Cl6Pb2Sr in P-62m
functional: r2SCAN+rVV10
average volume per atom: 25.0 A^3/atom

CuSb2Y in P4/nmm
functional: r²SCAN
magnetic moment: 0.00 Bohr magnetons per atom

BiF5 in C2221
functional: r2SCAN+D4
average volume per atom: 14.4 A^3/atom
expt.: BiF5 (I4/m): volume 15.26 Å³/atom (diffraction)

Ce2Pt3Si5 in Ibam
functional: r²SCAN
maximum local magnetic moment: 0.90 μ_B
net magnetization: 0.00 T
modulus of the electron spin polarization P(E_F): 0.0 %
energy of the lowest non-ferromagnetic order relative to the ferromagnetic state: -6 meV per magnetic atom

NiO6Sc2Ti in R3
functional: r2SCAN+U
maximum local magnetic moment: 1.70 μ_B
net magnetization: 0.21 T
energy of the lowest non-ferromagnetic order relative to the ferromagnetic state: 0.0 meV per magnetic atom

Hg3SiSe2F6 in P-3m1
functional: r2SCAN+rVV10
formation energy per atom: -1.99 eV/atom

Hf3Mg2O13Ta2 in C2/m
functional: PBE
formation energy per atom: -3.06 eV/atom

Rb3VO4 in Cmc21, no spin
functional: PBE
ρ_calc: 3.59 g/cm^3
E_coh: 4.66 eV/atom

Al4LaRhSi2 in P4/mmm
functional: r²SCAN
magnetic moment: 0.00 Bohr magnetons per atom

Ra2TiTaO6 in Fm-3m
functional: r²SCAN
ρ_calc: 9.29 g/cm^3
formation energy with respect to competing phases: -13 meV per atom
E_coh: 6.47 eV/atom
Fermi-level density of states: 0.22 per eV per atom

AlCoLu in P3m1
functional: r²SCAN
ρ_calc: 8.64 g/cm^3
E_coh: 4.57 eV/atom
Fermi-level density of states: 0.62 per eV per atom

BaLu2O4 in Pnma
functional: r²SCAN
frequency of the most intense infrared-active mode: 253 cm^-1
integrated intensity of the strongest infrared band: 1900 km/mol per formula unit
summed intensity of all IR-active modes per unit volume: 52.16 km/mol per Å³
IR intensity ratio I_max/ΣI: 35 %
maximum phonon frequency ω_max at the Gamma point (no NAC): 582 cm^-1

Cs2NaVI6 in C2/m
functional: r2SCAN+rVV10
formation energy per atom: -1.30 eV/atom

CuLiMnS2 in Fdd2
functional: HSE06
calculated VBM–CBM gap: 2.97 eV

Cs2InSbCl6 in R-3
functional: r²SCAN
ρ_calc: 3.40 g/cm^3
formation energy with respect to competing phases: 128 meV per atom
E_coh: 2.97 eV/atom

BaMnO2 in Cmcm
functional: r²SCAN
maximum local magnetic moment: 3.09 μ_B
net magnetization: 0.00 T
modulus of the electron spin polarization P(E_F): 0.0 %
energy of the lowest non-ferromagnetic order relative to the ferromagnetic state: -24 meV per magnetic atom

Fe3O12Ti5 in P1
functional: r2SCAN+U
average volume per atom: 10.6 A^3/atom

BiKO6Ti2 in P4/mmm
functional: r2SCAN+U
magnetic moment: 0.00 Bohr magnetons per atom

CsCl-type YZn
functional: r²SCAN
bulk elastic modulus: 66 GPa
expt.: bulk modulus 62 GPa

BaBi2F4O2 in I4/mmm
functional: HSE06
calculated smallest valence-to-conduction band separation at the same k-point: 4.43 eV

RbGeO(PO4) in Pna21
functional: r²SCAN
magnetic moment: 0.00 Bohr magnetons per atom

Ni2ScSi2 in I4/mmm
functional: r²SCAN
shear modulus G: 68 GPa
elastic modulus: 178 GPa

Sr2MnSbO6 in I4/m
functional: r²SCAN
average volume per atom: 12.4 A^3/atom

Cl5KPb in I4mm
functional: HSE06
calculated smallest valence-to-conduction band separation at the same k-point: 2.41 eV

MnO4Sn in P2/c
functional: r2SCAN+rVV10
magnetic moment: 0.00 Bohr magnetons per atom

BaEu2O5Pt in P4/mbm
functional: r²SCAN
ρ_calc: 8.98 g/cm^3
formation energy with respect to competing phases: -23 meV per atom
E_coh: 5.50 eV/atom
Fermi-level density of states: 0.55 per eV per atom

B2Fe2Y in I4/mmm
functional: r²SCAN
bulk elastic modulus: 142 GPa

In2S4Sn in P3m1
functional: r²SCAN
average volume per atom: 25.7 A^3/atom

Cs4P4SiV in P42/m
functional: PET-OMat, harmonic (on a structure that the potential relaxed and DFT didn't)
lowest zone-center optical phonon frequency (MLIP, imaginary shown as negative): -28 cm^-1
ML-potential frequency of the top Gamma-point phonon excluding the LO shift: 458 cm^-1
lowest vibrational wavenumber among modes that double the unit cell (machine-learned force field, negative when imaginary): -62 cm^-1
upper limit of the phonon spectrum predicted by an ML potential: 473 cm^-1

BOF in Pca21, orbitals: B F O
functional: r2SCAN+D4
O p-projected share of the highest occupied states of the isolated monolayer: 83 %
B s-projected share of the lowest unoccupied states of the isolated monolayer: 40 %
B p-orbital character of the CBM in the freestanding monolayer: 3 %
F s-projected share of the lowest unoccupied states of the isolated monolayer: 4 %
F p-orbital character of the CBM in the freestanding monolayer: 2 %
O s-projected share of the lowest unoccupied states of the isolated monolayer: 10 %

As2Cs2Pt in Cmcm
functional: HSEsol
formation energy per atom: -0.63 eV/atom

I4P2S2 in C2/m
functional: r2SCAN+D4
calculated smallest valence-to-conduction band separation at the same k-point: 1.78 eV